Simulation summary

CuZn2AlSe4 (I-42m) was studied in MS0, where its calculated band gap equals 1.43 eV.

CsNa2SbSeS3 (Cm) was studied in hybrid DFT (HSE06), where its calculated band gap equals 3.24 eV.

HfAlC2 (P4/mmm) (-1.2% uniaxial strain along [001]) was studied in HISS, where its calculated band gap equals 0.00 eV.

BaGaH5 (F-43m) was studied in TASK, where its calculated band gap equals 4.07 eV.

Ta2P2TeSe (C2) was studied in vdW-DF-C09, where its calculated band gap equals 0.00 eV.

Within hybrid DFT (HSE06), cesium aluminum molybdate (CsAlMo2O8) (P-3m1) is found to have a calculated band gap of 5.59 eV.

Be2Si2AsP3 (C2) was studied in Hartree-Fock, where its calculated band gap equals 7.23 eV.

Within vdW-DF-cx, HfZrCO (R3m) is found to have a calculated band gap of 0.00 eV.

Within HSE06+D3(BJ), SnBrI3 (P21) (at 3 GPa) (remark: doubtful) is found to have a calculated band gap of 2.15 eV.

In the lab, YBiO3 (defective fluorite-type cubic, Fm-3m) shows a smallest direct gap of 3.6 eV (film, spectroscopic ellipsometry and optical transmission). YBiO3 (R-3) was studied in SCAN0, where its calculated band gap equals 4.79 eV.

Ta4Al3 (P6/mmm) was studied in r2SCAN+SOC, where its calculated band gap equals 0.00 eV.

Within hybrid DFT (HSE06), K3RbTl4S4 (P3m1) is found to have a calculated band gap of 2.22 eV.

Experiment gives unstrained YB2 (P6/mmm) a band gap of 0 eV (metallic, no gap). YB2 (C2/m) (on the lattice of YC2) was studied in DFT (r2SCAN), where its calculated band gap equals 0.00 eV.

NaLiCdO2 (C2/m) was studied in DFT (LDA), where its calculated band gap equals 1.05 eV.

Within HSE06+D3(BJ), MgThI4Br2 (C2/m) is found to have a calculated band gap of 3.56 eV.

Within WC, Lu4Cu4O4SSe3 (P4mm) is found to have a calculated band gap of 1.14 eV.

Within AK13, B7P3As2Sb2 (R3m) is found to have a calculated band gap of 0.86 eV.

Al4N2PAs (R3m) was studied in PBEsol+D3(BJ), where its calculated band gap equals 0.00 eV.

NbSn2PtSe8 (P2/m) (on the lattice of NbSn2PtS8) was studied in HSE06+D3(BJ), where its calculated band gap equals 0.00 eV.

When Cu3SbSe4 (I-42m) is measured, the band gap is 0.31 eV (298 K). Cu3SbSe4 (I-42m) was studied in hybrid DFT (HSE06) (remark: doubtful), where its calculated band gap equals 0.26 eV.

Mo3Al5 (Fmm2) (on the lattice of Ti3Al5) was studied in DFT (r2SCAN), where its calculated band gap equals 0.00 eV.

Cd2Be2SSe3 (P3m1) was studied in hybrid DFT (HSE06), where its calculated band gap equals 2.12 eV.

When BaCu2Se2 (Pnma) is measured, the band gap is 1.63 eV (diffuse reflectance). Within evGW0@PBEsol, BaCu2Se2 (P-3m1) is found to have a calculated band gap of 1.16 eV.

TaMoSi2P2 (P4mm) was studied in AM05, where its calculated band gap equals 0.00 eV.

Within DD-r2SCANH, bismuth antimonate (BiSbO4) (I41/a) is found to have a calculated band gap of 4.38 eV.

Within PBE0, MgYInSiO6 (R3) is found to have a calculated band gap of 5.11 eV.

NaCdBi (F-43m) was studied in hybrid DFT (HSE06), where its calculated band gap equals 0.00 eV.

Ti3AlC (Pm-3m) (+2.25% uniaxial strain along [110], other dimensions held) was studied in HSEsol, where its calculated band gap equals 0.00 eV.

B4NP2As (Pmm2) was studied in hybrid DFT (HSE06), where its calculated band gap equals 1.17 eV.

W2Se3Te (P3m1) (-1.5% biaxial strain in the (0001) plane) was studied in M06-SX, where its calculated band gap equals 1.57 eV.

Within hybrid DFT (HSE06), SnSi3Ge3C (Cm) is found to have a calculated band gap of 0.00 eV.

TiHfS4 (P-6m2) was studied in HSE06+D3(BJ), where its calculated band gap equals 0.30 eV.